Task: estimate the LDA result for an ultrathin sheet of Sn2Ge2SeTe3 (+0.8% biaxial strain in its plane).
Answer: hole effective mass (harmonic mean over directions) 0.126 m₀, E_strained − E_unstrained 1.079 meV per atom and average in-plane stress σ2D (+ tensile, − compressive) 0.904 N/m

Task: estimate the PET-MAD-S 1.6 (machine-learned potential) result for Cu2ZnSnS4 [I-4] (+2.25% shear strain between [100] and [001]).
Answer: E_strained − E_unstrained 1.323 meV per atom and τ_shear 0.953 GPa

Q: What does WC give for hexagonal CO2 [P6222, #180]?
A: The CBM effective mass is 1.15 m₀.

Task: estimate the r2SCAN result for tetragonal cadmium iron oxide CdFe2O4 [I41/amd, #141] (+3% shear strain between [110] and [001]).
Answer: magnetic moment 0.00 μB per atom

Task: estimate the PBE result for orthorhombic TiHfGe2Si2 [F222, #22].
Answer: cell volume per atom 16.2 A^3/atom

Task: estimate the PBE result for tetragonal In2AsP [P-4m2, #115] (+2% uniaxial strain along [001]).
Answer: lowest zone-centre optic mode frequency (negative when imaginary) 58.86 cm^-1

Task: estimate the HSE06 result for trigonal ZnCdSeTe [P3m1, #156] (+1.5% biaxial strain in the (10-10) plane) (remark: doubtful: it includes the strain energy of another functional's geometry).
Answer: E_strained − E_unstrained 5.950 meV per atom

When C (P63/mmc) is measured, the shear modulus is 9.7 GPa (graphite, polycrystal, 298 K, isotropic graphite, extrapolated to zero porosity), the Young's modulus is 1000 GPa (graphite, single crystal, whisker, tensile along whisker axis) and the Poisson's ratio is 0.31 (graphite, polycrystal, 298 K, isotropic graphite, extrapolated to zero porosity).
Task: estimate the GFN1-xTB (tight binding) result for graphite (C) [P63/mmc].
Answer: G_Hill 110.4 GPa, E_VRH 275.2 GPa, E − E(R-3m, form 1) -1.04 meV per atom and Poisson's ratio (Voigt–Reuss–Hill average) 0.246

Q: What does LDA give for trigonal W2SeTe3 [P3m1, #156] (at 3 GPa)?
A: The cell volume per atom is 21.5 A^3/atom.

In experiments on SiC (3C, F-43m), the smallest direct gap is 6.0 eV (298 K).
Task: estimate the HSE06 result for 4H-SiC [P63mc, #186] (started as P63mc (form 2)).
Answer: computed minimum direct band gap 4.423 eV

Q: What does PBEsol give for monoclinic iridium cobalt silicide IrCoSi2 [P21, #4] (+3.6% biaxial strain in the (001) plane)?
A: The longest center-to-vertex distance in the Co coordination polyhedron is 2.984 Å and the (001) out-of-plane strain is -3.707 %.

Task: estimate the PBEsol result for monoclinic Al2GaBAs4 [Cm, #8] (+1.6% uniaxial strain along [100]).
Answer: cell volume per atom 20.5 A^3/atom

Task: estimate the LDA result for an ultrathin sheet of Bi3Sb3SeS2Te6 (+0.8% biaxial strain in its plane) (remark: doubtful).
Answer: ionization potential 5.21 eV

Q: What does PBE give for monoclinic hafnium zirconium oxide HfZrO4 [P21/m, #11] (+2.25% shear strain between [100] and [010])?
A: The mean nearest-neighbour (NN) spacing is 2.066 Å, the shortest O–neighbor distance in the first coordination shell is 2.055 Å and the longest center-to-vertex distance in the O coordination polyhedron is 2.084 Å.

Q: What does PBEsol give for trigonal Zn4S3Se [P3m1, #156] (+1% biaxial strain in the (0001) plane)?
A: The (0001) out-of-plane strain is -0.622 %.

In the lab, unstrained CdS (F-43m) shows a volume of 24.81 Å³/atom (diffraction).
Q: What does PBEsol+D3(BJ) give for cubic CdS [F-43m, #216] (+1.5% uniaxial strain along [001])?
A: The cell volume per atom is 24.3 A^3/atom.

Q: What does PBE give for A15 Nb3Sn [Pm-3n]?
A: The D(E) averaged from about 0.2 eV below to about 0.2 eV above EF is 1.482 states/eV per atom.

Task: estimate the PBEsol result for In3AlAs4 [R3m].
Answer: formation energy -0.24 eV/atom

Task: estimate the MS2 result for RbGeBr2I [P4/mmm].
Answer: hole effective mass (harmonic mean over directions) 0.064 m₀

Q: What does PBE+D3(BJ) give for SnSSe [P2/m] (+1% uniaxial strain along [001])?
A: The cell volume per atom is 24.2 A^3/atom.

Q: What does PBEsol give for tetragonal hafnium zirconium sulfide Hf3ZrS8 [I-42m, #121]?
A: The hole effective mass (harmonic mean over directions) is 0.389 m₀.

In experiments on ZrSi (Cmcm) at ambient pressure, the volume is 17.49 Å³/atom (diffraction).
Task: estimate the SevenNet-0 (machine-learned potential) result for cubic zirconium silicide ZrSi [F-43m, #216] (at 12 GPa).
Answer: cell volume per atom 23.6 A^3/atom

Task: estimate the PBEsol+D3(BJ) result for Se [P3121] (+3% biaxial strain in the (0001) plane).
Answer: lowest zone-centre optic mode frequency (negative when imaginary) 136.9 cm^-1

Task: estimate the PBEsol result for tetragonal sodium copper hafnium nitride NaCuHfN2 [P-4m2, #115].
Answer: density 6.415 g cm⁻³, mean nearest-neighbour (NN) spacing 2.192 Å, a 3.703 Å, c-axis length 5.531 Å and average distance from the Hf site to its 4 nearest neighbors 2.099 Å

Q: What does PBEsol give for tetragonal Pb4C3Ge [P-4m2, #115] (at 4 GPa)?
A: The cell volume per atom is 20.4 A^3/atom.

Q: What does r2SCAN give for monoclinic intermetallic CuAl7 [C2/m, #12] (-2.4% biaxial strain in the (001) plane)?
A: The cell volume per atom is 14.9 A^3/atom.

Task: estimate the PBE result for orthorhombic tungsten niobium silicide W2NbSi6 [Fmmm, #69].
Answer: cell volume per atom 14.0 A^3/atom

Task: estimate the r2SCAN result for trigonal intermetallic W3TaFe8 [P3m1, #156].
Answer: magnetic moment 1.64 μB per atom

Q: What does PBE give for orthorhombic hafnium cobalt nickel phosphide Hf3CoNi2P3 [Amm2, #38]?
A: The computed bandgap energy is 0.00 eV.

Task: estimate the r2SCAN result for monoclinic bismuth lead tantalum oxide BiPb2TaO6 [C2/m, #12].
Answer: computed minimum direct band gap 2.535 eV

Q: What does LDA give for tetragonal tin zinc oxide SnZnO2 [P4mm, #99]?
A: The CBM effective mass is 0.51 m₀.

Q: What does LDA give for rhombohedral tungsten molybdenum boride WMoB4 [R-3m, #166] (-1.5% biaxial strain in the (10-10) plane)?
A: The D(E) averaged from about 0.4 eV below to about 0.4 eV above EF is 0.271 states/eV per atom.